| Formula | Symmetry | Theory | Mean atomic volume [Å3/atom] | lab value |
|---|---|---|---|---|
| Ta₄B₄Sb | Immm, #71 | r2SCAN | 13.8 | - |
| NbMoB4 | P6/mmm | r2SCAN | 9.0 | - |
| WP₃ | Pnma, #62 | r2SCAN | 16.2 | - |
| Co₅Si | Pmmn, #59 | r2SCAN | 10.8 | - |
| BaSnS₃ | Pnma, #62 | r²SCAN+rVV10 | 24.5 | - |
| CsCo3O6 | P63/mcm | r2SCAN | 14.4 | - |
| YTiNb₂₆V₂₆C₅₄ | P-3m1, #164 | PBEsol | 10.0 | - |
| CdAl₂GeAs₄ | P-42m, #111 | r2SCAN | 24.0 | - |
| Nb₁₅Mn₁₆Si | Fm-3m, #225 | r2SCAN | 14.0 | - |
| ScPtP | P-62m, #189 | r2SCAN | 15.9 | - |
| LaCoO3 | P21/m | r2SCAN | 12.8 | LaCoO3 (Pm-3m): volume = 11.15 Å³/atom (diffraction) |
| Sc₃IrV₄O₁₆ | C2/m, #12 | r²SCAN+U | 12.8 | - |